formula  symmetry  case  method  remark  result  measured
L21 ScNi₂Al  -  (110) surface plane, 8.5 Å thick layer  hybrid DFT (HSE06)  doubtful: it includes the strain energy of another functional's geometry  γ_surf 1.53 J m⁻²  -
AuIn₂  Fm-3m, no. 225  Ti_In center, 12.5% Ti-doped  DFT (r2SCAN)  -  unit-cell edge length a 6.512 Å; mean distance between the dopant and its 4 nearest neighbours 2.713 Å; per-atom volume change ΔV/V_0 -2.564 %  -
MnBiS₂Br  C2/m, no. 12  (100) surface plane, 18.7 Å thick layer  r²SCAN+rVV10  not the ground state; doubtful: it includes the strain energy of another functional's geometry  γ_surf 0.54 J m⁻²  -
SrTeO4  P2/c  -  DFT (PBEsol)  without LO-TO splitting  top zone-centre optical mode 767 cm⁻¹  -
RhCo2Ni  P4mm  -  DFT (PBEsol)  -  bulk elastic modulus 241 GPa  -
Ta₃Nb₂TiC₆  P1, no. 1  neutral V_Nb center (site 1 of 2), periodic cell with 24 atoms  DFT (r2SCAN)  -  DOS within ~0.4 eV of E_F 0.255 states/eV per atom  -
orthorhombic RuB₂  -  Ga_B center, 1 out of 16  optPBE-vdW  -  ΔE_sub 2.22 eV  -
TaRuP  Pnma  Fe substituting for Ru, 1 in 8  DFT (r2SCAN)  -  unit-cell edge length a 6.275 Å; lattice constant b 3.695 Å; lattice constant c 7.132 Å; mean distance between the dopant and its 4 nearest neighbours 2.302 Å; per-atom volume change ΔV/V_0 -1.249 %  -
B₅N₂P₂As  I-4m2, no. 119  Al_B center (next to 2 N), 1 out of 25  r²SCAN+D3(BJ)  -  calculated energy separation between the highest filled and lowest empty states 0.000 eV  -
Cs₂NiPo₂  Immm, no. 71  (100) surface plane, 7.9 Å thick layer  DFT (PBEsol)  -  γ_surf 0.37 J m⁻²  -
Ba₆PdAg₅  C2/m, no. 12  neutral Pdᵢ center, periodic cell with 36 atoms  DFT (r2SCAN)  -  largest displacement magnitude among host-lattice atoms 0.731 Å  -
SiC  R3m, no. 160  2D slab, 2-layer stack  TASK  doubtful  E_vac − E_CBM 2.01 eV  SiC (6H, P63mc): electron affinity 3.45 eV
Ga8As5Sb3  Pmm2  Ge substituting for As (site 1 of 4), 1 in 10  DFT (r2SCAN)  -  unit-cell edge length a 4.103 Å; lattice constant b 8.277 Å; lattice constant c 11.75 Å; mean distance between the dopant and its 4 nearest neighbours 2.434 Å; per-atom volume change ΔV/V_0 -0.030 %  -
ZnO  Pbca, no. 61  (010) surface plane, 9.6 Å thick layer  DFT (PBEsol)  -  ionization potential 6.03 eV  ZnO (P63mc): ionisation energy 7.82 eV (photothreshold)
In2Al4As3Sb3  Cm  -  PET-OMat-S (machine-learned potential)  -  polycrystalline shear modulus in the Voigt-Reuss-Hill approximation 27.35 GPa; E_Hill 69.59 GPa; Hill-averaged Poisson ratio 0.272; Vickers hardness (empirical model) 4.130 GPa  -
AgCuAl2S4  I-42m  (100) surface, 8.0 Å film  hybrid DFT (HSE06)  -  E_vac − E_CBM 4.79 eV  -
theta-TaN  P-6m2  P substituting for N, 1 in 18  MACE-MPA-0 (machine-learned potential)  -  ΔE_sub 2.95 eV  -
Ra₂ZrO₄  I4/mmm, no. 139  (001) surface plane, 13.8 Å thick layer  DFT (PBEsol)  -  ionization potential 3.57 eV  -
AcPtI  -  Br substituting for I in a sheet, 25% Br  DFT-LDA  -  calculated width of the largest electronic gap close to E_F 0.882 eV; calculated energy separation between the highest filled and lowest empty states 0.882 eV  -
Pb2SnSe2Te  P-3m1  I substituting for Te, 1 in 4  hybrid DFT (HSE06)  -  calculated width of the largest electronic gap close to E_F 0.214 eV; calculated energy separation between the highest filled and lowest empty states 0.000 eV  -
V₃Ni₄Si₄  Immm, no. 71  neutral v_Ni center, 33 atoms per supercell, pure elements as reference  DFT-LDA  doubtful: it includes the strain energy of another functional's geometry  E_f 1.69 eV  -
VPtSe3Te  Pm  sheet, 2 layers  optB86b-vdW  -  magnetic moment per atom 0.16 Bohr magnetons per atom  -
Bi₂S₃  P-1, no. 2  neutral V_S center (2-fold site), 30-atom supercell, Bi-rich conditions  OFR2  doubtful: it includes the strain energy of another functional's geometry  E_f 0.99 eV  -
Sr₂Pt₃ZnGe₄  C222, no. 21  Sn_Ge center (site 3 of 3), 1 out of 12  DFT (PBEsol)  -  DOS within ~0.4 eV of E_F 0.414 states/eV per atom  -
Rh4Pt  I4/m  (100) surface, 9.0 Å film  DFT (r2SCAN)  -  mean nearest-neighbour distance 2.619 Å; separation of the film's two opposite outermost atomic planes 8.105 Å; minimum distance between any two atoms 2.559 Å  -
KBaCoH6  F-43m  -  hybrid DFT (HSE06)  -  calculated width of the largest electronic gap close to E_F 4.318 eV; calculated energy separation between the highest filled and lowest empty states 4.318 eV  -
NiNbGe2  P4/nmm  (101) surface, 10.1 Å film  HSE12s  doubtful  work function φ 4.84 eV  -
Cr₃Ni  Pm-3n, no. 223  Au_Ni center, 1 out of 8  r²SCAN+rVV10  -  ΔE_sub 1.13 eV  -
SrPbSe₂  R-3m, no. 166  (11-20) surface plane, 4.4 Å thick layer  hybrid DFT (HSE06)  -  ionization potential 5.12 eV  -
MgSO₄  I4₁/amd, no. 141  (110) surface plane, 7.0 Å thick layer  HISS  -  ionization potential 9.98 eV  -
Fe₄Co₃  I4/mmm, no. 139  (100) surface plane, 5.6 Å thick layer  DFT (r2SCAN)  -  work function φ 3.87 eV  -
rhombohedral LaAlO₃  -  Ta_La center, 1 out of 8  PBEsol+SOC  -  calculated width of the largest electronic gap close to E_F 3.380 eV; calculated energy separation between the highest filled and lowest empty states 0.019 eV  undoped LaAlO3 (R-3c): band gap 5.6 eV (single crystal, optical measurement)